Calculated properties

Compound; Symmetry; Case; Functional; Remark; Result; experimental value
Pt2CdZn; P4/mmm; (110) surface, 6.1 Å film; DFT (r2SCAN); -; calculated band gap 0.00 eV; -
Cd2MgTe3 (0 1 0); Imm2, orthorhombic; 13.7 Å thick film; HSE06@PBE; -; electron affinity 3.60 eV; -
Mg2O3Zn (0 0 1); Immm, orthorhombic; 18.1 Å thick film; DFT-PBEsol; -; electron affinity 2.99 eV; -
InO3Sc (0 0 1); C2/m, monoclinic; 19.7 Å thick film; optB88-vdW; doubtful: it includes the strain energy of another functional's geometry; surface energy 0.99 J/m2; -
GePdPtSi; Pm, monoclinic; -; DFT-PBEsol; -; "lattice constant a 5.704 Å; lattice constant b 3.548 Å; lattice constant c 6.075 Å"; -
Ge2HfO8Zr; C2, monoclinic; neutral germanium-site vacancy (V_Ge) (site 2 of 2), cell size N_atoms = 24; DFT (r2SCAN); -; "mean outward shift of the defect site's first shell of neighbours 0.119 Å; largest shift of a host atom 0.128 Å"; -
GeO8SiZr2; I-4, tetragonal; -; DFT-PBE; -; "calculated widest gap near the Fermi level 4.129 eV; calculated gap between filled and empty levels 4.129 eV"; -
lead metagermanate; R3c, rhombohedral; neutral germanium on the lead site (Ge_Pb), vs. pure elements, 30 atoms/cell; TPSS; doubtful: it includes the strain energy of another functional's geometry; formation energy 1.02 eV; -
tungsten (1 1 1); -; 5.5 Å thick film; DFT-PBE; -; density of states within about 0.2 eV of the Fermi level 0.800 states/eV per atom; -
Mo2NbW2 (0 1 0); Fmm2, orthorhombic; 4.5 Å thick film; DFT-PBEsol; -; surface energy 3.09 J/m2; -
CGeSi2; P-4m2, tetragonal; -; SCAN; -; density of states within about 0.4 eV of the Fermi level 0.120 states/eV per atom; -
Si3Sn; P-4m2, tetragonal; neutral tin-site vacancy (V_Sn), biaxially strained by +1.6% in the (001) plane, supercell of 32 atoms, silicon-rich; DFT (r2SCAN); -; formation energy 4.13 eV; -
Cd3SSe2; R3, rhombohedral; -; DFT (r2SCAN); -; formation energy -0.76 eV/atom; -
gallium(III) arsenide; -; -; DFT (LDA); -; volume 22.2 Å³/atom; volume = 22.59 Å³/atom (diffraction)
α-germanium monosulfide; -; free-standing 2D crystal, 2 layers thick; rVV10; -; hole mass (harmonic mean over directions) 1.517 m_e; -
Cu3Au-type Cu3Pt (1 1 1); -; 10.6 Å thick film; DFT-PBEsol; doubtful: the k-mesh, or the interpolation on it, may be too coarse; work function 5.20 eV; -
marcasite-type nickel diantimonide (0 1 0); -; 6.4 Å thick film; DFT (r2SCAN); -; density of states within about 0.2 eV of the Fermi level 0.839 states/eV per atom; -
vacancy-ordered double perovskite cesium hexaiodostannate(IV); -; -; DFT-PBE; -; bulk modulus 7 GPa; -
thallium bismuth selenide; R-3m, rhombohedral; neutral thallium on the selenium site (Tl_Se), +1.2% biaxial epitaxial strain on (0001) (ordered-phase indexing), 28-atom simulation cell; DFT-PBEsol; -; "calculated widest gap near the Fermi level 0.266 eV; calculated gap between filled and empty levels 0.000 eV"; -
Ba2PCl; R-3m; (11-20) surface, 9.2 Å film; HSE06@PBE; -; calculated smallest direct gap 1.866 eV; -
zinc blende GeSi (1 1 0); F-43m, cubic; H-capped slab of thickness 21.8 Å; DFT (r2SCAN); -; electron affinity 3.54 eV; -
GeN8Si5; Pm, monoclinic; neutral silicon-site vacancy (V_Si) (site 2 of 5), vs. pure elements, 28 atoms/cell; DFT (r2SCAN); -; formation energy 11.98 eV; -
cubic strontium titanium oxide; -; lanthanum replacing strontium (La_Sr), 25% La doping; SCAN; doubtful: the moment doesn't fit the electron count, so bands are partly filled on this k-mesh; "net spin moment of the cell 0.621 μB; largest spin moment on one atom 0.148 μB"; -
CoNi2Si6 (11-20); P-3m1, trigonal; 5.7 Å thick film; DFT-PBE; -; "mean distance to the nearest neighbour 2.324 Å; distance between the film's outermost nuclei 4.020 Å; shortest distance between two atoms 2.304 Å"; -
Br3I3Ru2; Amm2, orthorhombic; chlorine replacing iodine (Cl_I) (site 2 of 2), 1 out of 12; PET-OMat-S (machine-learned potential); doubtful: it includes the strain energy of another functional's geometry; substitution energy -0.77 eV; -
tellurium (0 0 1); Pm-3m, cubic; 19.2 Å thick film; DFT (LDA); -; work function 4.93 eV; Te (P3121): work function = 4.7 eV (polycrystal, preferred literature value)
C2SiZr; P3m1, trigonal; phosphorus replacing carbon (P_C) (site 6 of 6), 1 out of 18; DFT-PBEsol; -; "lattice constant a 3.330 Å; lattice constant c 16.88 Å; mean distance from the doped site to its 3 nearest neighbours 2.325 Å; change in volume per atom 2.732 %"; -
AlBMo MAB phase (0 0 1); -; 7.7 Å thick film; DFT (LDA); -; density of states within about 0.2 eV of the Fermi level 0.505 states/eV per atom; -
RuB2-type osmium diboride (1 0 0); -; 8.7 Å thick film; DFT-PBEsol; -; density of states within about 0.2 eV of the Fermi level 0.255 states/eV per atom; -
Y2TaNbO8; C2; P substituting for O (site 1 of 4), 1 in 16; HSE06@PBE; -; "calculated widest gap near the Fermi level 1.766 eV; calculated gap between filled and empty levels 1.444 eV; net spin moment of the cell 1 μB; largest spin moment on one atom 0.268 μB"; -
AsGaInSb (11-20); P3m1, trigonal; 4.3 Å thick film; PBE+D3; -; electron affinity 3.76 eV; -
tetragonal BaTiO3; P4mm; -; SevenNet-0 (machine-learned potential); -; volume 13.6 Å³/atom; volume = 12.86 Å³/atom (diffraction)